VCa2O3 [#164] by r2SCAN+U → maximum spin moment within an atomic sphere 2.22 μB
PaBi3Tl3S8 [#166] by r2SCAN+rVV10 → maximum spin moment within an atomic sphere 0.85 μB
Nb6WFe [I4/mmm] by r2SCAN meta-GGA → maximum spin moment within an atomic sphere 2.27 μB
IrLaO4 [#14] by r2SCAN meta-GGA → maximum spin moment within an atomic sphere 0.80 μB, energy of the most stable non-altermagnetic spin configuration with respect to the most stable altermagnetic one -85 meV per magnetic atom
Pt2V [#63] by r2SCAN meta-GGA → maximum spin moment within an atomic sphere 0.91 μB
PdPuO4 [P21/c] by r2SCAN+U → maximum spin moment within an atomic sphere 2.88 μB, energy of the most stable non-altermagnetic spin configuration with respect to the most stable altermagnetic one -1.1 meV per magnetic atom
AgMgGe2O6 [C2/c] by r2SCAN meta-GGA → maximum spin moment within an atomic sphere 0.46 μB
Fe2YSiP [#107] by r2SCAN meta-GGA → maximum spin moment within an atomic sphere 2.05 μB, energy of the most stable non-altermagnetic spin configuration with respect to the most stable altermagnetic one -6.2 meV per magnetic atom
ZnPd6V2 [#69] by r2SCAN meta-GGA → maximum spin moment within an atomic sphere 1.47 μB
SrCo2GeN [Cmcm] by r2SCAN meta-GGA → maximum spin moment within an atomic sphere 1.26 μB
U3Ba4LiO12 [#229] by r2SCAN+U → maximum spin moment within an atomic sphere 0.85 μB
Pd2V5Ti [#115] by r2SCAN meta-GGA → maximum spin moment within an atomic sphere 0.90 μB, average spin splitting within 1 eV below the valence band maximum 0.016 eV, average spin splitting within 1 eV above the conduction band minimum 0.046 eV
Co2ZrY2 [#127] by r2SCAN meta-GGA → maximum spin moment within an atomic sphere 1.06 μB, energy of the most stable non-altermagnetic spin configuration with respect to the most stable altermagnetic one -25 meV per magnetic atom
chromous iodide [#12] by r2SCAN+U+rVV10 → maximum spin moment within an atomic sphere 3.73 μB [expt.: CrI2 (Cmc21): ordered moment = 2.95 μB (for Cr, 8 K, time-of-flight neutron powder diffraction)]
NiCo2La5 [#140] by r2SCAN meta-GGA → maximum spin moment within an atomic sphere 1.44 μB, average spin splitting within 1 eV below the valence band maximum 0.056 eV, average spin splitting within 1 eV above the conduction band minimum 0.045 eV, largest transport spin polarization 6 %, energy of the most stable non-altermagnetic spin configuration with respect to the most stable altermagnetic one 16 meV per magnetic atom
CrSc6Te2 [#189] by r2SCAN meta-GGA → maximum spin moment within an atomic sphere 2.99 μB